With r2SCAN, we obtain for the (010) Al2GaAs3 surface in Imm2 (6.0 Å thin film) (remark: doubtful: it includes the strain energy of another functional's geometry) a specific surface energy of 0.92 J m-2. Calculations on Ca4PSbO in I4mm with MACE-MPA-0 (machine-learned potential) yield an E_form of -1.69 eV/atom. With PBE, we obtain for the (10-10) NiAs-type MgTe surface (7.3 Å thin film) a specific surface energy of 0.36 J m-2. With PBEsol, we obtain for the (001) surface of K4NaCl5 in I4/m (6.1 Å film) a valence band maximum below the vacuum level of 6.27 eV. With SevenNet-l3i5+D3(BJ) (machine-learned potential), we obtain for Bi2Se3 in C2/m a V/N of 28.3 A^3/atom. When Bi2Se3 (R-3m) is measured, the volume is 28.38 Å³/atom (diffraction). With RPBE, we obtain for the (110) full-Heusler Ni2MnSb surface (6.3 Å thin film) a specific surface energy of 1.09 J m-2. With PBEsol, we obtain for the (110) surface of TiWRuCu in P4mm (6.6 Å film) a mean density of states in a window of roughly ±0.2 eV centred on EF of 1.027 states/eV per atom. With PBEsol, we obtain for the (111) CaCl2 surface in Fm-3m (7.6 Å thin film) a calculated band gap of 5.23 eV. Measurements on bulk CaCl2 (Pnnm) find a band gap of 10.5 eV (single crystal, XPS and quantum yield). With PBE, we obtain for Ir4Mo2NbTaSi4 in Pm a net magnetization of 0.09 μB per atom. With PBEsol, we obtain for Pt2HfSe5Te in Cm a lattice parameter a of 18.69 Å, a length of lattice vector b of 3.742 Å, a lattice parameter c of 5.984 Å, a density ρ of 8.661 g/cm^3, a mean NN distance of 2.543 Å and a conventional-cell β of 90.98 deg. With PBE, we obtain for the (100) PdRuGdSi2 surface in I-4m2 (4.1 Å thin film) a maximum spin magnetic moment on a single atom of 6.869 Bohr magnetons. With PET-OMat-S (machine-learned potential), we obtain for the (10-10) BiMn surface in P63/mmc (14.6 Å thin film) a specific surface energy of 0.64 J m-2.